First-principles data

According to PBEsol, an isolated sheet of Cl$_{18}$Pb$_2$SiZn$_3$ has a computed E$_{gap}$ of 1.52 eV.
According to r2SCAN, LaScO$_3$ (lanthanum scandate) (P3m1, #156) has a computed E$_{gap}$ of 4.00 eV. As measured, LaScO3 (Pnma) has a band gap of 6.0 eV (onset of optical conductivity).
At the r2SCAN+rVV10 level, WMo3S4Se4 (Cm) (+4.5% uniaxial strain along [001]) shows a computed E$_{gap}$ of 0.70 eV.
According to LDA, SSeSn (P2/m, #10) (+2% axial strain in the [001] direction) has a computed E$_{gap}$ of 0.46 eV. In experiments on SSeSn (alloy, P-3m1), the band gap is 1.59 eV (nanostructure, diffuse reflectance).
At the HSEsol level, ScGaN2 (P3m1) (+1.5% biaxial strain in the (11-20) plane) shows a computed E$_{gap}$ of 3.28 eV.
According to PBEsol, MgS$_4$Zn$_3$ (Pm, #6) (+1.2% axial strain in the [010] direction) has a computed E$_{gap}$ of 2.26 eV. In experiments on Zn0.75Mg0.25S (alloy, P63mc), the band gap is 3.95 eV (film, 300 K, optical transmission).
At the TPSS level, CaBr$_2$ (calcium bromide) (P$\bar{3}$m1, #164) shows a computed E$_{gap}$ of 4.66 eV.
According to PBEsol, gamma-triphosphorus pentanitride has a computed E$_{gap}$ of 2.54 eV. Measurements on P3N5 (amorphous) find an optical gap of 5.1 eV (film, approximate value).
According to PBEsol, HgBiS2 (P3m1) has a computed E$_{gap}$ of 0.00 eV.
At the PBE0 level, BiMn$_2$O$_7$V (Cm, #8) (biaxially strained by +2% in the (001) plane) shows a computed E$_{gap}$ of 2.48 eV.
At the PBE0 level, Ba$_2$NbO$_6$Sc (Fm$\bar{3}$m, #225) (in the Ba$_2$YNbO$_6$ lattice) shows a computed E$_{gap}$ of 4.71 eV.
At the GW (G₀W₀@PBE) level, La$_2$MgO$_4$ (I4/mmm, #139) (biaxially strained by +1.6% in the (001) plane) shows a computed E$_{gap}$ of 4.12 eV.
At the PW91 level, an isolated sheet of Sb$_2$SeTe$_2$ (biaxially strained in plane by -1.5%) shows a computed E$_{gap}$ of 0.87 eV.
According to r2SCAN, rock-salt YS (Fm-3m) (at 3 GPa) has a computed E$_{gap}$ of 0.00 eV. As measured, YS (Fm-3m) at ambient pressure has a band gap of 0 eV (a metal, no gap).
At the LDA level, V3Pb (P63/mmc) (+0.5% biaxial strain in the (0001) plane) shows a computed E$_{gap}$ of 0.00 eV. When unstrained V3Pb (A15, Pm-3n) is measured, the band gap is 0 eV (a metal, no gap).
According to PBEsol0, AsBiO$_6$Ru$_2$ (R3, #146) (P = 3 GPa) has a computed E$_{gap}$ of 0.00 eV.
At the PBE level, Ta2Co (I4/mcm) (-2% biaxial strain in the (001) plane) shows a computed E$_{gap}$ of 0.00 eV. Measurements on unstrained Ta2Co (C16, I4/mcm) find a band gap of 0 eV (a metal, no gap).
At the PBE+D3 level, Au (gold) shows a computed E$_{gap}$ of 0.00 eV. Measurements on Au (Fm-3m) find a band gap of 0 eV (a metal, no gap).
According to HSEsol, Al$_3$N$_4$Y (Pm$\bar{3}$m, #221) has a computed E$_{gap}$ of 2.75 eV.
At the r2SCAN level, I$_2$KNa (R$\bar{3}$m, #166) (biaxially strained by -3% in the (0001) plane) shows a computed E$_{gap}$ of 4.43 eV.
At the HSE06 level, InAl2P2As (P3m1) shows a computed E$_{gap}$ of 2.04 eV.
According to MS2, Hf$_2$NbSc (Pmm2, #25) (-3% (001) biaxial strain, out-of-plane dimension fixed) has a computed E$_{gap}$ of 0.00 eV.
At the HSE06@PBE level, PbSSeZn (R3m, #160) shows a computed E$_{gap}$ of 1.40 eV.
At the HSE06@PBE level, BC$_7$Cs (Amm2, #38) shows a computed E$_{gap}$ of 0.62 eV.